Calculated properties

According to LDA, Hf3Mn2Ag in P4/mmm has a volume of 16 Å³/atom.
At the SCAN+rVV10 level, LuMoN2 in R-3m shows a volume of 11 Å³/atom.
According to PBEsol, Cs3In3P2 in R-3m (remark: doubtful: the average over energy may be far from the value at the Fermi level itself, and can even change the other way) has a density of states within about 0.2 eV of the Fermi level of 1.105 states/eV per atom.
At the r²SCAN level, La4IrSeS2 in P2/m shows a density of states within about 0.2 eV of the Fermi level of 0.712 states/eV per atom.
According to PBEsol, YNi4InAl2 in R-3m has a formation energy of -0.4 eV/atom.
According to LDA (VWN), ReCoGe in P-62m has a calculated band gap of 0.0 eV.
At the MACE-MPA-0 (machine-learned potential) level, Nb2Os in P-3m1 shows a shear modulus (Hill average) of 98.34 GPa, a Young's modulus (Hill average) of 266.4 GPa, an elastic constant C11 of 448.0 GPa, an elastic constant C12 of 288.4 GPa, an elastic constant C13 of 207.0 GPa and an elastic constant C33 of 451.5 GPa.
At the PET-OMat-S (machine-learned potential) level, Sc2MnAgC in P4/mmm (remark: not the ground state) shows a volume of 16 Å³/atom.
According to PBEsol, Mn2Co3Ge in P63/mmc has a density of 8.370 g/cm³, a mean distance to the nearest neighbour of 2.411 Å, a lattice constant a of 4.710 Å, a lattice constant c of 7.421 Å and a mean distance from the Mn site to its 16 nearest neighbours of 2.755 Å. Measurements on it find a = 4.803, c = 7.739 Å (X-ray diffraction).
At the r²SCAN level, AlGa4NP4 in R3m (-4.5% biaxial strain in the (0001) plane, other dimensions held) shows an energy relative to the unstrained cell of 61.69 meV/atom and a mean in-plane stress, positive in tension of -13.24 GPa.
At the PBEsol level, Tl3AsTe3 in R3m (remark: without LO-TO splitting) shows a highest zone-center phonon frequency of 186 cm-1.
At the LAK level, Sn4GaS8 in F-43m shows a calculated band gap of 0.0 eV.
At the LDA level, TiNbO4 in I-4m2 (+6.75% shear strain between [100] and [001]) (remark: doubtful) shows an energy relative to the unstrained cell of 5.173 meV/atom and a shear stress of 2.127 GPa.
According to r2SCAN+SOC, CePt2Al2 in P4/nmm has a largest spin moment on one atom of 0.826 μB and a largest orbital moment on one atom, in size of 0.226 μB.
According to r2SCAN+D4, C4H8N2O2S in P-1 has a volume of 9 Å³/atom. Measurements on C4H8N2O2S (P-1) find a volume of 9.64 Å³/atom (173 K, diffraction).
At the r2SCAN+rVV10 level, Nb2ZrS4Te2 in P-3m1 shows a density of states within about 0.2 eV of the Fermi level of 0.612 states/eV per atom.
According to optB86b-vdW, A15 Nb3Sn in Pm-3n (-2% biaxial strain in the (110) plane) (remark: doubtful: the cells may differ in a second way, such as a distortion that only some of them made, so their differences needn't come from the stated change) has a density of states within about 0.2 eV of the Fermi level of 1.250 states/eV per atom.
At the PBEsol level, La2NiCu in Amm2 (+4.5% shear strain between [100] and [001]) shows a density of states within about 0.2 eV of the Fermi level of 0.971 states/eV per atom, a mean Fermi velocity of 2.868 10⁵ m/s, an energy relative to the unstrained cell of 1.950 meV/atom and a shear stress of 0.652 GPa.
According to BLYP, LaPd2Ga in P63/mmc has a density of states within about 0.2 eV of the Fermi level of 0.547 states/eV per atom.
According to MS-PBEl, Pb5Se5S in C2/m (remark: doubtful: it includes the strain energy of another functional's geometry) has a formation energy of -0.3 eV/atom.
At the WC level, Ag4HF3 in Pm-3m shows a calculated band gap of 0.7 eV.
According to r2SCAN+SOC, CsCl-type RhMn has a density of states within about 0.2 eV of the Fermi level of 0.863 states/eV per atom, a largest spin moment on one atom of 3.727 μB and a largest orbital moment on one atom, in size of 0.017 μB. Measurements on RhMn (tetragonal CuAu (L1_0) type, P4/mmm) find an ordered moment of 2.3 μB (for Mn, 77 K, neutron diffraction).
According to MACE-MPA-0 (machine-learned potential), Co5Ni6Al in Immm (remark: without LO-TO splitting) has a highest zone-center phonon frequency of 311 cm-1.
At the r2SCAN+D4 level, C14N2H6SeO in P1 shows a calculated smallest direct gap of 1.938 eV.
According to r²SCAN, MoMnCoZn in F-43m has a density of states within about 0.2 eV of the Fermi level of 0.347 states/eV per atom and a mean Fermi velocity of 1.963 10⁵ m/s.
At the SevenNet-l3i5 (machine-learned potential) level, Ir5Cu in P4/mmm shows an elastic constant C44 of 138.8 GPa, a Poisson's ratio (Hill average) of 0.349, a longitudinal speed of sound in a polycrystal of 4.670 km/s, a transverse speed of sound in a polycrystal of 2.247 km/s and an elastic Debye temperature of 311.6 K.
According to r²SCAN, Mo4MnGaSe8 in F-43m (-2% biaxial strain in the (111) plane) has a net magnetic moment of 0.3 μB/atom.
According to PBEsol, copper(II) hexafluorozirconate in I4/m (remark: without LO-TO splitting) has a highest zone-center phonon frequency of 649 cm-1.
At the PET-OMAD-S (machine-learned potential) level, velikite (Cu2HgSnS4) (-4.5% uniaxial strain along [100]) shows an energy relative to the unstrained cell of 4.280 meV/atom and a uniaxial stress, positive in tension of -1.391 GPa.
According to LDA+U, LiNbO3-type TiMnO3 has a net magnetic moment of 0.0 μB/atom.
At the HSE06 level, Ge9Sn in I-4 shows a formation energy of 0.0 eV/atom.
According to PBEsol, FeIr7 in Fm-3m (remark: not the ground state) has a volume of 14 Å³/atom.